Simulation summary

PBEsol predicts that HgAgPO4 (Pc) (remark: doubtful) has an ε∞ (isotropic average) of 4.024 and a polarization-averaged long-wavelength refractive index of 2.006.
PBEsol gives PtSnS (Pca21) a θD from elastic constants of 320.7 K.
r²SCAN predicts that AuK5O2Se (P4/mmm) (on the lattice of K5AuO2Te) (remark: without LO-TO splitting) has a highest-frequency Γ mode without LO–TO splitting of 585 cm⁻¹.
rSCAN gives Si5C3 (I-42m) a computed minimum direct energy gap of 0.456 eV.
r²SCAN+rVV10 predicts that InCoMn2 (F-43m) (-1% biaxial strain in the (111) plane) (remark: not the ground state) has a net spin moment of 2.04 μB/atom. In the lab, unstrained InCoMn2 (F-43m) shows a saturation moment per atom of 0.475 μB (polycrystal, 5 K, SQUID).
PET-MAD-S 1.6 (machine-learned potential) predicts that AlNaS2 (P-3m1) has a lowest zone-center optical phonon frequency (negative if imaginary) of 130.0 cm⁻¹, an average κL at 300 K of 6.689 W/m·K, a phonon thermal conductivity perpendicular to the c-axis at 300 K of 8.344 W/m·K, a κph ∥ c at 300 K of 3.377 W/m·K and an average κL at 300 K (isotopically pure) of 6.715 W/m·K.
PET-OMAD-S (machine-learned potential) predicts that Al5P4As (I-4m2) has a lowest zone-center optical phonon frequency (negative if imaginary) of 81.37 cm⁻¹, an average κL at 300 K of 40.04 W/m·K, a phonon thermal conductivity perpendicular to the c-axis at 300 K of 47.29 W/m·K and an average κL at 300 K (isotopically pure) of 40.04 W/m·K.
PET-OMat-S (machine-learned potential) gives Be2Cd2SeTe3 (P3m1) a compression modulus of 44 GPa.